DFT results

We ran HSE06 hybrid DFT on Mg2HgSe3 in Cc and found that its calculated minimum direct band gap is 2.20 eV.
We ran HSEsol on cubic K2Sn2O3 and found that its calculated minimum direct band gap is 1.75 eV, its bandgap calculated with spin–orbit coupling (SOC) is 1.61 eV, its ρ_calc is 4.24 g/cm^3 and its E_hull (compound itself excluded from the hull) is -41 meV atom⁻¹. In experiments on K2Sn2O3 (rhombohedral, R-3m), the density is 3.98 g/cm³.
We ran HSE06 hybrid DFT on neodymium neptunium oxide (Nd6NpO12) in R-3, rhombohedral (remark: 4f levels left out) and found that its calculated minimum direct band gap is 3.70 eV.
We ran HSE06 hybrid DFT on Ga2Te3 (gallium sesquitelluride) in Cc, monoclinic and found that its calculated minimum direct band gap is 1.54 eV and its bandgap calculated with spin–orbit coupling (SOC) is 1.15 eV. In the lab, Ga2Te3 (F-43m) shows a band gap of 1.1 eV (298 K).
We ran HSE06 hybrid DFT on Sn2Sb2Se5 in P-3m1, trigonal and found that its calculated minimum direct band gap is 0.38 eV.
We ran HSE06 hybrid DFT on cesium holmium telluride (CsHoTe2) in R-3m, rhombohedral (remark: 4f levels left out) and found that its calculated minimum direct band gap is 2.68 eV.
We ran HSE06 hybrid DFT on bismuth magnesium oxide (Bi2Mg4O9) in P-3c1, trigonal and found that its calculated minimum direct band gap is 2.85 eV.
When BaInGeH in P3m1, trigonal is calculated with HSE06 hybrid DFT, the calculated minimum direct band gap is 0.79 eV.
We ran HSE06 hybrid DFT on lutetium zirconium oxide (Lu4Zr3O12) in P-1, triclinic and found that its calculated minimum direct band gap is 5.97 eV and its bandgap calculated with spin–orbit coupling (SOC) is 5.83 eV.
We ran HSE06 hybrid DFT on CsTeSe3 in P21/c, monoclinic and found that its calculated minimum direct band gap is 1.62 eV and its bandgap calculated with spin–orbit coupling (SOC) is 1.27 eV.
We ran HSE06 hybrid DFT on Tl2SiSe3 in P-1, triclinic and found that its calculated minimum direct band gap is 2.22 eV.
We ran HSE06 hybrid DFT on LiGe3SbTe5 in R3m and found that its calculated minimum direct band gap is 1.07 eV.
We ran HSE06 hybrid DFT on chalcopyrite zinc germanium diarsenide in I-42d, tetragonal and found that its calculated minimum direct band gap is 1.12 eV. In the lab, it shows a band gap of 1.15 eV (chalcopyrite, at Γ).
When potassium scandium oxide (KScO2) in R-3m, rhombohedral is calculated with HSE06 hybrid DFT, the calculated minimum direct band gap is 5.89 eV.
We ran HSE06 hybrid DFT on Na5SiAs3 in P21/c, monoclinic and found that its calculated minimum direct band gap is 1.59 eV, its ρ_calc is 2.97 g/cm^3 and its E_hull (compound itself excluded from the hull) is -41 meV atom⁻¹.
We ran r2SCAN+U on NiV2O6 (nickel(II) metavanadate) in P21/c, monoclinic and found that its calculated minimum direct band gap is 2.06 eV.
We ran GGA-PBEsol on C40 chromium disilicide in P6222, hexagonal and found that its calculated minimum direct band gap is 0.53 eV. Measurements on it find a smallest direct gap of 0.67 eV (optical absorption).
We ran HSE06 hybrid DFT on barium sulfide (Ba2S3) in I41md, tetragonal and found that its calculated minimum direct band gap is 2.57 eV and its bandgap calculated with spin–orbit coupling (SOC) is 2.57 eV.
We ran HSE06 hybrid DFT on lead tin telluride (Pb3SnTe4) in P4/mmm, tetragonal and found that its calculated minimum direct band gap is 0.65 eV.
When Al2CS in P-3m1 is calculated with HSE06 hybrid DFT, the calculated minimum direct band gap is 4.07 eV.
We ran HSE06 hybrid DFT on Sr2InTaO6 in P21/c and found that its calculated minimum direct band gap is 6.01 eV, its bandgap calculated with spin–orbit coupling (SOC) is 5.86 eV, its ρ_calc is 7.04 g/cm^3 and its E_hull (compound itself excluded from the hull) is -40 meV atom⁻¹. In experiments on it, the band gap is 3.84 eV (powder, diffuse reflectance).
When Cu2Al2TeS3 in C2 is calculated with HSE06 hybrid DFT, the calculated minimum direct band gap is 2.39 eV.
We ran HSE06 hybrid DFT on NdBrF2 in P21/m, monoclinic (remark: 4f levels left out) and found that its calculated minimum direct band gap is 5.64 eV.
When TeBrO3F5 in P21/c, monoclinic is calculated with HSE06 hybrid DFT, the calculated minimum direct band gap is 4.33 eV.
We ran HSE06 hybrid DFT on Zn2GeO4 in R-3 and found that its calculated minimum direct band gap is 4.05 eV, its ρ_calc is 4.72 g/cm^3 and its E_hull (compound itself excluded from the hull) is -47 meV atom⁻¹. Experimentally, Zn2GeO4 (R-3) has a band gap of 4.68 eV and a density of 4.823 g/cm³ (R-3).
We ran HSE06 hybrid DFT on AgAl3As2Te2 in P-4m2, tetragonal and found that its calculated minimum direct band gap is 1.67 eV, its ρ_calc is 4.63 g/cm^3 and its E_hull (compound itself excluded from the hull) is 33 meV atom⁻¹.
We ran HSE06 hybrid DFT on AlGeO3 in C2/m, monoclinic and found that its calculated minimum direct band gap is 6.15 eV and its bandgap calculated with spin–orbit coupling (SOC) is 5.85 eV.
When AuSbS in Pca21, orthorhombic is calculated with HSE06 hybrid DFT, the calculated minimum direct band gap is 1.14 eV.
We ran HSE06 hybrid DFT on matlockite (PbClF) in P4/nmm and found that its calculated minimum direct band gap is 4.59 eV. Measurements on it find a band gap of 5.2 eV (single crystal, reflection spectroscopy).
When ZnAlON in Pmc21, orthorhombic is calculated with HSE06 hybrid DFT, the calculated minimum direct band gap is 3.86 eV, the ρ_calc is 4.59 g/cm^3 and the E_hull (compound itself excluded from the hull) is 9 meV atom⁻¹.
When scheelite-type strontium molybdate(VI) is calculated with r2SCANh, the calculated minimum direct band gap is 5.09 eV, the bandgap calculated with spin–orbit coupling (SOC) is 5.08 eV, the ρ_calc is 4.71 g/cm^3 and the E_hull (compound itself excluded from the hull) is -262 meV atom⁻¹. Experimentally, it has a density of 4.662 g/cm³ (scheelite).
We ran HSE06+D3 on SiTe2 in I-42d and found that its calculated minimum direct band gap is 1.70 eV, its bandgap calculated with spin–orbit coupling (SOC) is 1.03 eV, its ρ_calc is 5.12 g/cm^3 and its E_hull (compound itself excluded from the hull) is 12 meV atom⁻¹. When SiTe2 (phase not stated) is measured, the density is 4.39 g/cm³.